Calculated properties

TM run on Sn2Ag2Ba (#139), (100) biaxial strain, ε = +1.5% finished: volume = 26.5 Å³/atom [observed: unstrained Sn2Ag2Ba (I4/mmm): volume = 26.26 Å³/atom (diffraction)]
hybrid DFT (HSE06) run on Ca2N2S (#15) finished: volume = 18.1 Å³/atom
DFT (LDA) run on Mg3CaPAsI2 (#6) finished: volume = 24.5 Å³/atom
HISS run on Ca2RhPdGa (Imm2) finished: theoretical band gap = 0.00 eV
DFT (r2SCAN) run on Hg3Se2Te (#44) finished: lowest optical phonon at the zone centre (negative if imaginary) = 17.69 cm⁻¹
MS-PBEl run on CrAu2O2 (#164), (0001) biaxial strain, ε = -1% finished: volume = 12.9 Å³/atom
DFT (LDA) run on VHfB4 (#47), m/n superlattice, m = 1, n = 1 finished: density of states within about 0.4 eV of the Fermi level = 0.368 states/eV per atom
HSE12 run on Ge3Si (#160), (0001) biaxial strain, ε = -1% finished: volume = 21.6 Å³/atom